{"compound": "BaRu2Ge2", "space_group": "#70", "system": "pressurized to 6 GPa", "method": "BEEF-vdW", "electronic density of states near the Fermi level (within about 0.2 eV) [states/eV per atom]": 0.273}
{"compound": "KHF2", "space_group": "#194", "method": "DFT-r2SCAN", "elastic constant C44 [GPa]": 1.38, "longitudinal acoustic velocity (polycrystalline average) [km/s]": 3.961}
{"compound": "RbScTe2", "space_group": "#166", "method": "DFT (LDA)", "frequency of the lowest Γ-point optical mode (negative values denote imaginary frequencies) [cm-1]": 77.58}
{"compound": "MoAsP", "space_group": "#13", "method": "PET-MAD-S 1.6 (machine-learned potential)", "remark": "without LO-TO splitting", "highest-frequency Γ mode without LO–TO splitting [cm-1]": 378}
{"compound": "BiSeI", "space_group": "#11", "method": "rev-vdW-DF2", "remark": "without LO-TO splitting", "highest-frequency Γ mode without LO–TO splitting [cm-1]": 170, "measured": "BiSeI (Pnma): highest zone-centre phonon = 181 cm⁻¹ (film, Raman)"}
{"compound": "WS2", "system": "two-dimensional (2D) nanosheet, under an in-plane biaxial strain of +0.5%", "method": "DFT-r2SCAN", "valence band maximum below the vacuum level [eV]": 5.85}
{"compound": "Cu3Al2Sn", "space_group": "#38", "system": "with the lattice vectors of Cu3In2Sn", "method": "DFT-r2SCAN", "nearest-neighbor distance averaged over all atoms [Å]": 2.605, "Al-site bond length averaged over the 13 nearest neighbours [Å]": 3.078}
{"compound": "wolframite-type FeNbO4", "method": "LDA+U", "total magnetic moment per atom [μB/atom]": 0.83}
{"compound": "SnCu2SeS2", "space_group": "#12", "method": "PET-OMat-S (machine-learned potential)", "remark": "doubtful: it relaxed to a cell whose proportions differ from the given one's by over 8%", "compression modulus [GPa]": 13}
{"compound": "ordered LiMg0.5Cd0.5N", "space_group": "#160", "method": "DFT-r2SCAN", "calculated band gap [eV]": 0.87}
{"compound": "Fe5Pb", "space_group": "#164", "system": "FM ordering", "method": "DFT (LDA)", "calculated band gap [eV]": 0.00}
{"compound": "Cu4S3", "space_group": "#141", "method": "DFT-r2SCAN", "cell volume per atom [A^3/atom]": 19.1}
{"compound": "ordered In0.6Al0.4P0.6Sb0.4", "space_group": "#44", "system": "+1% uniaxial strain parallel to [100]", "method": "DFT-r2SCAN", "calculated band gap [eV]": 0.84}
{"compound": "TiNi5", "space_group": "#65", "method": "DFT (LDA)", "remark": "doubtful: it includes the strain energy of another functional's geometry", "formation energy per atom [eV/atom]": -0.32}
{"compound": "Ti2BiSb3", "space_group": "#42", "system": "(001)-plane biaxial strain: +0.5%", "method": "DFT-r2SCAN", "unit-cell edge length a [Å]": 5.866, "b-axis lattice constant [Å]": 9.691, "lattice parameter c [Å]": 9.497, "crystal density [g cm⁻³]": 8.243, "nearest-neighbor distance averaged over all atoms [Å]": 2.936, "shortest Bi nearest-neighbour distance [Å]": 2.937}
{"compound": "Pt9LiAg2", "space_group": "#164", "system": "(0001)-plane biaxial strain: +1.6%", "method": "DFT-r2SCAN", "unit-cell edge length a [Å]": 5.650, "lattice parameter c [Å]": 6.727, "crystal density [g cm⁻³]": 17.66, "nearest-neighbor distance averaged over all atoms [Å]": 2.741, "shortest Pt nearest-neighbour distance [Å]": 2.723, "longest center-to-vertex distance in the Pt coordination polyhedron [Å]": 2.872}
{"compound": "La2SiO5", "space_group": "#15", "system": "(001)-plane biaxial strain: -3%", "method": "r2SCAN+SOC", "calculated minimum direct energy gap [eV]": 4.560}
{"compound": "ScHfTaO6", "space_group": "#163", "system": "(0001)-plane biaxial strain: -1.5%", "method": "SCAN", "calculated band gap [eV]": 4.09}
{"compound": "SnZrO3", "space_group": "#38", "system": "(010)-plane biaxial strain: +0.5%", "method": "DFT-r2SCAN", "cell volume per atom [A^3/atom]": 14.6}
{"compound": "N3Cl", "space_group": "#36", "system": "pressurized to 2 GPa", "method": "HSE06+D3", "longest center-to-vertex distance in the Cl coordination polyhedron [Å]": 1.716, "ΔV/V [%]": -15.54}
{"compound": "TaPd8", "space_group": "#139", "method": "DFT-r2SCAN", "crystal density [g cm⁻³]": 12.67, "nearest-neighbor distance averaged over all atoms [Å]": 2.719, "unit-cell edge length a [Å]": 8.289, "lattice parameter c [Å]": 3.937, "Ta-site bond length averaged over the 12 nearest neighbours [Å]": 2.740}
{"compound": "CdZr3Se", "space_group": "#63", "method": "DFT-r2SCAN", "cell volume per atom [A^3/atom]": 22.3}
{"compound": "TiNbSn2S8", "space_group": "#10", "method": "DFT (LDA)", "electronic density of states near the Fermi level (within about 0.4 eV) [states/eV per atom]": 0.320}
{"compound": "NaFeS2", "space_group": "I-42d", "method": "DFT-HSE06", "calculated band gap [eV]": 2.47}